Computed values

TiTaCo8Cu2 in R3m, -2% uniaxial strain along [0001] | vdW-DF-C09 | electronic density of states near the Fermi level (within about 0.4 eV) 1.270 states/eV per atom | spin polarization near the Fermi level -44.71 % | max. atomic spin moment m$_s$ 0.946 Bohr magnetons
cubic perovskite SrHfO$_3$, pressure: 4.5 GPa | rVV10 | polycrystalline shear modulus in the Voigt-Reuss-Hill approximation 103.6 GPa | Hill-averaged Young's modulus 261.1 GPa | elastic constant C$_{11}$ 378.7 GPa | elastic constant C$_{12}$ 82.54 GPa | elastic constant C$_{44}$ 81.29 GPa; vs experimental value: SrHfO3 (orthorhombic perovskite, Pnma) at ambient pressure: shear modulus 87.9 GPa (ceramic, 298 K, 91% dense, ultrasonic pulse-echo), Young's modulus 220 GPa (ceramic, 298 K, 91% dense, ultrasonic pulse-echo)
Cd$_4$Se$_3$Te in P3m1, #156 | SevenNet-0 (machine-learned potential) | cell volume per atom 31.5 Å3/atom
GaBP2 in P-4m2 | DFT-PBE | crystallographic density D$_x$ 3.719 g cm⁻³ | mean nearest-neighbour distance 2.122 Å | unit cell dimension a 3.504 Å | c-axis lattice parameter 5.182 Å | ⟨d$_{NN}$⟩ (Ga site, 4-fold coordination) 2.312 Å
Mg2SnGeO6 in R3 | SevenNet-l3i5+D3(BJ) (machine-learned potential) | cell volume per atom 10.5 Å3/atom
InGa$_2$BN$_4$ in Cm, #8, pressure: 5 GPa | HSE06@PBE | calculated band gap 2.37 eV
InAuO in P4/mmm | SevenNet-l3i5 (machine-learned potential) (remark: doubtful: it relaxed to a cell whose proportions differ from the given one's by over 8%; without LO-TO splitting) | highest phonon wavenumber at q = 0 (without LO–TO splitting) 188 1/cm
InS in P63/mmc | B3LYP | calculated minimum direct energy gap 1.907 eV; vs experimental value: InS (Pnnm): smallest direct gap 2.45 eV (single crystal, 290 K, electroreflectance)
SiGe in P2/c, #13, +1.5% biaxial strain parallel to (001) | DFT-PBE | calculated band gap 0.00 eV; vs experimental value: Si0.5Ge0.5 (alloy, amorphous): optical gap 1.45 eV (film, hydrogenated a-Si,Ge:H, about 50 at.% Ge, glow discharge, Tauc plot)
Pb2STe in R-3m | DFT-PBEsol (remark: doubtful) | hole effective mass m$_h$* harmonically averaged over directions 0.105 m0
YScAlN$_3$ in Imm2, #44, uniaxial [001] strain of +3.6%, laterally clamped | DFT (LDA) | hole effective mass m$_h$* harmonically averaged over directions 0.393 m0 | total energy per atom referenced to zero strain 18.09 meV/atom | uniaxial stress σ (positive in tension) 14.03 GPa
Cu$_3$AsS$_4$ in Pmn2$_1$, #31, -0.8% biaxial strain parallel to (001) | PBEsol+D3(BJ) | total energy per atom referenced to zero strain 1.103 meV/atom | average in-plane normal stress (+ tensile, − compressive) -1.337 GPa
NaLaZr2O6 in Pmma, Pmma order with 33% unlike pairs | MACE-MPA-0 (machine-learned potential) | relative energy E$_{rel}$ (reference: Imm2 ordering) -25.77 meV/atom
B$_5$AlN$_6$ in R3, #146, [0001] axis strained uniaxially by +2% | DFT (LDA) | cell volume per atom 6.6 Å3/atom
KLaTi$_2$O$_6$ in P4/mmm, #123 | WC | calculated band gap 1.85 eV
zinc-blende CdTe | DFT-PBE | cell volume per atom 36.2 Å3/atom; vs experimental value: volume 34.01 Å³/atom (diffraction)
PbCdF$_4$ in P4/mmm, #123 | PET-MAD-S 1.6 (machine-learned potential) | cell volume per atom 15.0 Å3/atom
1T-NbSe$_2$, -0.5% biaxial strain parallel to (0001) | r2SCAN+rVV10 (remark: without LO-TO splitting) | highest phonon wavenumber at q = 0 (without LO–TO splitting) 312 1/cm
MoNi$_2$Al in Fm$\bar{3}$m, #225 | DFT (LDA) (remark: without LO-TO splitting) | highest phonon wavenumber at q = 0 (without LO–TO splitting) 314 1/cm
HfZrO$_4$ in P2$_1$, #4 | HSE06@PBE | calculated band gap 6.05 eV
Na$_2$TaNbO$_6$ in R3, #146 | SevenNet-0+D3(BJ) (machine-learned potential) | polycrystalline shear modulus in the Voigt-Reuss-Hill approximation 56.43 GPa | Hill-averaged Young's modulus 146.8 GPa | elastic constant C$_{11}$ 217.1 GPa | elastic constant C$_{12}$ 80.48 GPa | elastic constant C$_{13}$ 79.80 GPa | elastic constant C$_{33}$ 192.5 GPa
Fe$_2$Ni in Fd$\bar{3}$m, #227 | WC | magnetization M 1.53 μB/atom
WReS$_2$Se$_2$ in P$\bar{6}$m2, #187, +2.25% biaxial strain parallel to (0001) | rev-vdW-DF2 | electronic density of states near the Fermi level (within about 0.2 eV) 0.542 states/eV per atom | total energy per atom referenced to zero strain 10.06 meV/atom | average in-plane normal stress (+ tensile, − compressive) 3.482 GPa
TiGaSb in Fdd2, #43, +1.6% biaxial strain parallel to (010) | DFT-PBEsol | unit cell dimension a 5.340 Å | unit cell dimension b 9.140 Å | c-axis lattice parameter 9.043 Å | crystallographic density D$_x$ 7.204 g cm⁻³ | mean nearest-neighbour distance 2.727 Å | min. Ti–1NN distance 2.714 Å
CdZn$_3$Se$_2$Te$_2$ in Pm, #6 | MACE-MPA-0 (machine-learned potential) | cell volume per atom 28.1 Å3/atom
TiTaCo$_6$ in P4/mmm, #123, [100] axis strained uniaxially by +2.4% | EAM (force field) | total energy per atom referenced to zero strain 2.329 meV/atom | uniaxial stress σ (positive in tension) 2.522 GPa
YAlAs$_2$ in P4/mmm, #123, with the lattice vectors of ScAlAs$_2$ | DFT (LDA) | calculated band gap 0.00 eV
CdZnSSe in P3m1, #156 | PET-OMAD-S (machine-learned potential) | wavenumber of the lowest-lying optical phonon at the Brillouin zone centre (negative if imaginary) 27.76 1/cm
PbSi$_3$Ge$_4$ in Amm2, #38 | DFT-PBEsol (remark: doubtful: it includes the strain energy of another functional's geometry) | ΔH$_f$ 0.16 eV atom⁻¹
Al2S3 in R-3c | CHGNet 0.3.0 (machine-learned potential) | cell volume per atom 17.4 Å3/atom
Zr$_2$Ta$_3$NbN$_6$ in P$\bar{6}$m2, #187 | DFT-r2SCAN | ΔH$_f$ -1.45 eV atom⁻¹
Ti$_2$Nb$_3$N$_5$ in P$\bar{6}$m2, #187, +1.6% biaxial strain parallel to (0001) | DFT (LDA) | cell volume per atom 10.3 Å3/atom